First-principles data

| Crystal | Symmetry | Case | Method | Remark | Result | measured |
|---|---|---|---|---|---|---|
| Y<sub>3</sub>ScCu<sub>4</sub> | Im-3m, no. 229 | biaxial ε<sub>∥</sub> = -1%, (111) plane | GGA-PBE | - | average volume per atom 19.9 Å³ per atom | - |
| In<sub>2</sub>GaAlO<sub>6</sub> | R3, no. 146 | - | SevenNet-0 (machine-learned potential) | without LO-TO splitting | ω<sub>max</sub>(Γ) 622 cm^-1 | - |
| WV3O8 | C2/m | - | r²SCAN | - | formation energy from the elements -2.56 eV atom⁻¹ | - |
| MgZnI4 | P2/m | - | PBE+D3(BJ) | - | ρ<sub>calc</sub> 5.096 g/cm^3; mean nearest-neighbour distance 2.864 Å; lattice constant a 6.764 Å; length of lattice vector b 4.069 Å; cell parameter along the c axis 7.070 Å; lattice angle β of the conventional cell 90.11 deg | - |
| Pb<sub>4</sub>SnSe<sub>5</sub> | I4/mmm, no. 139 | - | GGA-PBE | - | lowest zone-center optical phonon frequency (negative if imaginary) -45.02 cm^-1 | - |
| SiC | P63/mmc | - | revPBE | - | density of states within about 0.2 eV of the Fermi energy 0.117 states/eV per atom | - |
| NaNbS<sub>2</sub> | P6<sub>3</sub>/mmc, no. 194 | biaxial ε<sub>∥</sub> = +1.5%, (10-10) plane | HSE06@PBE | - | theoretical bandgap 0.92 eV | - |
| Ga6Se7 | P21/m | - | GGA-PBEsol | - | lattice constant a 8.785 Å; length of lattice vector b 3.825 Å; cell parameter along the c axis 16.59 Å; ρ<sub>calc</sub> 5.870 g/cm^3; mean nearest-neighbour distance 2.545 Å; lattice angle β of the conventional cell 99.77 deg | - |
| ZrPtSe<sub>4</sub> | P2/c, no. 13 | biaxial ε<sub>∥</sub> = +1%, (100) plane | HSE06@PBE | - | theoretical bandgap 0.74 eV | - |
| Sc<sub>3</sub>InN<sub>4</sub> | P4/mmm, no. 123 | +2% uniaxial deformation along [100] | PET-MAD-S 1.6 (machine-learned potential) | without LO-TO splitting | ω<sub>max</sub>(Γ) 634 cm^-1 | - |
| Cr<sub>3</sub>Nb<sub>5</sub>VO<sub>21</sub> | Cm, no. 8 | - | r²SCAN | - | net spin moment 0.20 μB per atom | - |
| MgAg | Pm-3m | on the lattice of MgPd | GGA-PBE | - | theoretical bandgap 0.00 eV | unstrained MgAg (Pm-3m): band gap 0 eV (metallic, no gap) |
| HfTi<sub>7</sub>Si<sub>7</sub>Ge | Pm, no. 6 | under 3 GPa | r²SCAN | - | density of states within about 0.4 eV of the Fermi energy 0.351 states/eV per atom | - |
| ScHf<sub>2</sub>Nb | Pmm2, no. 25 | - | GGA-PBEsol | doubtful: it includes the strain energy of another functional's geometry | formation energy from the elements 0.11 eV atom⁻¹ | - |
| YNbO<sub>4</sub> | P2<sub>1</sub>, no. 4 | - | GGA-PBEsol | - | bulk elastic modulus 147 GPa | - |
| Ru<sub>2</sub>Ge<sub>3</sub> | P-4c2, no. 116 | - | PET-MAD-S 1.6 (machine-learned potential) | - | average volume per atom 15.3 Å³ per atom | volume 14.76 Å³/atom (diffraction) |
| Re<sub>2</sub>N<sub>3</sub>F<sub>3</sub> | C2, no. 5 | +1.5% strain along the [001] axis, no transverse cell relaxation | rev-vdW-DF2 | doubtful | density of states within about 0.2 eV of the Fermi energy 0.119 states/eV per atom | - |
| SrFe<sub>2</sub>ZrO<sub>6</sub> | P4/mmm, no. 123 | - | DFT-LDA | - | density of states within about 0.2 eV of the Fermi energy 0.566 states/eV per atom; spin polarisation near the Fermi level -53.48 %; maximum local spin moment 1.692 μB | - |
| MgInAlO<sub>4</sub> | R3m, no. 160 | biaxial ε<sub>∥</sub> = -0.8%, (0001) plane | MACE-MPA-0 (machine-learned potential) | - | average volume per atom 11.4 Å³ per atom | - |
| YScAl2N4 | Pmm2 | -1% biaxial strain in the (001) plane | GGA-PBE | - | average volume per atom 10.8 Å³ per atom | - |
| Sc2PBr | P4/mmm | - | SevenNet-0 (machine-learned potential) | - | formation energy from the elements -0.98 eV atom⁻¹ | - |
| Zr<sub>2</sub>CoNiSi<sub>4</sub> | Pm, no. 6 | biaxial ε<sub>∥</sub> = -0.75%, (001) plane | DFT-LDA | - | density of states within about 0.2 eV of the Fermi energy 0.346 states/eV per atom | - |
| MgHfOs<sub>2</sub>C<sub>4</sub> | P4mm, no. 99 | - | GGA-PBE | - | density of states within about 0.2 eV of the Fermi energy 0.499 states/eV per atom | - |
| FePtNi<sub>6</sub> | P4/mmm, no. 123 | +2% uniaxial deformation along [100] | EAM (force field) | - | strain-induced change in total energy 1.600 meV per atom; σ (uniaxial, tension positive) 2.347 GPa | - |
| WMoS4 | P-6m2 | - | optB88-vdW | - | average volume per atom 18.4 Å³ per atom | - |
| W<sub>2</sub>MoC<sub>3</sub>Si<sub>3</sub> | I4mm, no. 107 | - | r²SCAN | - | average volume per atom 11.5 Å³ per atom | - |
| Be<sub>3</sub>ZnTe<sub>4</sub> | R3m, no. 160 | - | PBEsol0 | - | theoretical bandgap 2.99 eV | - |
| NaH<sub>2</sub>Sb<sub>3</sub>O<sub>9</sub> | P-1, no. 2 | - | GGA-PBEsol | - | average volume per atom 13.1 Å³ per atom | - |
| Rb<sub>2</sub>CdHfSe<sub>4</sub> | P-6m2, no. 187 | biaxial ε<sub>∥</sub> = +0.75%, (0001) plane | SCAN | doubtful | density of states within about 0.2 eV of the Fermi energy 0.541 states/eV per atom | - |
| LaNi<sub>6</sub>Si<sub>4</sub> | P-6m2, no. 187 | - | GGA-PBE | - | maximum local spin moment 0.000 μB | - |
| BaCaTi<sub>2</sub>O<sub>6</sub> | I-42m, no. 121 | ε<sub>biax</sub> = +3.6% in the (100) plane, all other strains zero | HSE03 | - | theoretical minimum direct band gap 3.072 eV | - |
| PdNiGeSi | Pm | - | optB86b-vdW | doubtful: it includes the strain energy of another functional's geometry | formation energy from the elements -0.43 eV atom⁻¹ | - |